Computed values

Task: estimate the DFT-PBEsol result for Si₃Ge₂Sn (space group P3m1).
Answer: unit cell dimension a 4.027 Å and c-axis lattice parameter 19.78 Å

Q: What does DFT-PBEsol give for V substituting for Ti (site 1 of 2) in HfTi3O8 (space group C222) (1 in 9)?
A: The unit cell dimension a is 5.393 Å, the cell length b is 9.834 Å, the c-axis lattice parameter is 5.401 Å, the average nearest-neighbor distance at the 6-coordinate dopant site is 1.940 Å and the ΔV_atom/V_atom is -0.266 %.

Task: estimate the DFT-PBE result for a substitutional phosphorus impurity at the sulfur site in wurtzite ZnS (5.56% P).
Answer: unit cell dimension a 3.841 Å, c-axis lattice parameter 6.336 Å, average nearest-neighbor distance at the 4-coordinate dopant site 2.326 Å and ΔV_atom/V_atom 0.179 %

Task: estimate the DFT-r2SCAN result for I substituting for Te in Sn4S5Te2Se (space group Cm) (25% I).
Answer: unit cell dimension a 13.28 Å, cell length b 7.671 Å, c-axis lattice parameter 7.865 Å, average nearest-neighbor distance at the 4-coordinate dopant site 3.199 Å and ΔV_atom/V_atom 0.533 %

Q: What does DFT-PBE give for Al₃P₂As (space group P3m1)?
A: The unit cell dimension a is 3.939 Å and the c-axis lattice parameter is 19.41 Å.

Q: What does DFT-r2SCAN give for a substitutional zirconium impurity at the niobium site (8-fold site) in Nb-W-Mo compound Nb₂W₂Mo (space group Cm) (16.7% Zr)?
A: The unit cell dimension a is 10.22 Å, the cell length b is 3.210 Å, the c-axis lattice parameter is 7.217 Å, the average nearest-neighbor distance at the 8-coordinate dopant site is 2.839 Å and the ΔV_atom/V_atom is 1.291 %.

Task: estimate the DFT-PBEsol result for the Ni-Fe compound NiFe (space group Pmma).
Answer: unit cell dimension a 4.068 Å, cell length b 2.477 Å, c-axis lattice parameter 4.317 Å, theoretical density 8.746 g/cm³, average nearest-neighbor distance 2.471 Å and shortest interatomic distance 2.471 Å
Measurements on NiFe (tetrataenite, P4/mmm) find a density of 8.275 g/cm³ (calculated from cell).

Task: estimate the DFT-PBEsol result for a substitutional tungsten impurity at the zirconium site (next to 6 Ge and 4 Si) in ZrTiSi₂Ge₂ (space group P2) (1 in 4).
Answer: unit cell dimension a 6.112 Å, cell length b 4.970 Å, c-axis lattice parameter 6.102 Å, average nearest-neighbor distance at the 10-coordinate dopant site 2.727 Å and ΔV_atom/V_atom -2.656 %

Q: What does DFT-PBEsol give for a substitutional gallium impurity at the silicon site (site 4 of 7) in SnSi₇C₄Ge₄ (space group P3m1) (14.3% Ga)?
A: The unit cell dimension a is 3.522 Å, the c-axis lattice parameter is 24.24 Å, the average nearest-neighbor distance at the 3-coordinate dopant site is 2.086 Å and the ΔV_atom/V_atom is 1.802 %.

Q: What does DFT-r2SCAN give for a substitutional silver impurity at the lithium site in elpasolite Na₂LiAlH₆ (1 in 4)?
A: The unit cell dimension a is 7.348 Å, the average nearest-neighbor distance at the 6-coordinate dopant site is 1.948 Å and the ΔV_atom/V_atom is 3.514 %.

Task: estimate the DFT-PBEsol result for a substitutional sulfur impurity at the iodine site in CsICl₂ (space group R3̄m) (1 in 8).
Answer: unit cell dimension a 6.192 Å, c-axis lattice parameter 12.17 Å, average nearest-neighbor distance at the 2-coordinate dopant site 2.290 Å and ΔV_atom/V_atom -1.440 %

Task: estimate the DFT-r2SCAN result for C substituting for N (next to 1 Al and 5 Sc) in Sc3AlN4 (space group Cmmm) (1 in 16).
Answer: unit cell dimension a 6.238 Å, cell length b 8.868 Å, c-axis lattice parameter 3.124 Å, average nearest-neighbor distance at the 6-coordinate dopant site 2.223 Å and ΔV_atom/V_atom 0.779 %

Q: What does DFT-PBE give for the osmium platinum oxide OsPtO₄ (space group Cmmm)?
A: The unit cell dimension a is 6.433 Å, the cell length b is 6.442 Å and the c-axis lattice parameter is 3.246 Å.

Task: estimate the DFT-r2SCAN result for a substitutional boron impurity at the phosphorus site (next to 6 Hf and 3 Ru) in hafnium ruthenium phosphide HfRuP (space group P31m) (1 in 9).
Answer: unit cell dimension a 6.433 Å, c-axis lattice parameter 3.688 Å, average nearest-neighbor distance at the 9-coordinate dopant site 2.527 Å and ΔV_atom/V_atom -1.054 %

Task: estimate the DFT-PBEsol result for Ag substituting for Mg (site 2 of 3) in Mg7Li (space group P-6m2) (1 in 21).
Answer: unit cell dimension a 6.275 Å, c-axis lattice parameter 5.040 Å, average nearest-neighbor distance at the 12-coordinate dopant site 3.056 Å and ΔV_atom/V_atom -2.460 %

Task: estimate the DFT-PBE result for Ta₂Nb₃CN₄ (space group P3m1).
Answer: unit cell dimension a 2.976 Å and c-axis lattice parameter 14.41 Å

Task: estimate the DFT-PBE result for Bi substituting for Sr in Sr2CoH6 (space group Fm-3m) (1 in 8).
Answer: unit cell dimension a 7.477 Å, average nearest-neighbor distance at the 12-coordinate dopant site 2.703 Å and ΔV_atom/V_atom 1.682 %

Task: estimate the rev-vdW-DF2 result for a substitutional phosphorus impurity at the sulfur site in 2H-WS₂ (1 in 16).
Answer: unit cell dimension a 3.183 Å, c-axis lattice parameter 12.20 Å, average nearest-neighbor distance at the 3-coordinate dopant site 2.425 Å and ΔV_atom/V_atom -0.749 %

Q: What does DFT-PBEsol give for a substitutional oxygen impurity at the carbon site in NbMoCN (space group P3m1) (1 in 9)?
A: The unit cell dimension a is 2.899 Å, the c-axis lattice parameter is 5.746 Å, the average nearest-neighbor distance at the 6-coordinate dopant site is 2.243 Å and the ΔV_atom/V_atom is -0.258 %.

Task: estimate the DFT-PBEsol result for a substitutional boron impurity at the silicon site in orthorhombic tridymite (SiO₂) (space group C222₁) (1 in 12).
Answer: unit cell dimension a 4.952 Å, cell length b 8.677 Å, c-axis lattice parameter 8.298 Å, average nearest-neighbor distance at the 4-coordinate dopant site 1.453 Å and ΔV_atom/V_atom -2.849 %

Task: estimate the DFT-PBE result for a substitutional gallium impurity at the carbon site in rubidium platinum carbide Rb₂PtC₂ (space group P3̄m1) (1 in 12).
Answer: unit cell dimension a 5.592 Å, c-axis lattice parameter 5.277 Å, average distance from the dopant site to its nearest neighbor 1.831 Å and ΔV_atom/V_atom 5.751 %

Q: What does DFT-PBEsol give for the silver copper oxide AgCu₇O₄ (space group P2/m)?
A: The unit cell dimension a is 4.297 Å, the cell length b is 5.725 Å and the c-axis lattice parameter is 6.490 Å.

Q: What does DFT-PBE give for the iron iridium nickel germanide FeIr₂Ni₄Ge (space group Pmmm) (under -0.5% of biaxial strain in the (100) plane (on the ordered crystal's own axes))?
A: The unit cell dimension a is 3.743 Å, the cell length b is 5.112 Å and the c-axis lattice parameter is 5.157 Å.

Task: estimate the rev-vdW-DF2 result for α-SnSe (space group Pnma).
Answer: unit cell dimension a 11.70 Å, cell length b 4.196 Å, c-axis lattice parameter 4.475 Å, theoretical density 5.976 g/cm³, average nearest-neighbor distance 2.779 Å and average spacing between neighboring layers 5.850 Å
When it is measured, a = 11.5, b = 4.15, c = 4.44 Å (orthorhombic GeS-type layered (gamma phase), ceramic, 300 K, Pnma setting, powder XRD, on the paper's own axes) and the density is 6.179 g/cm³.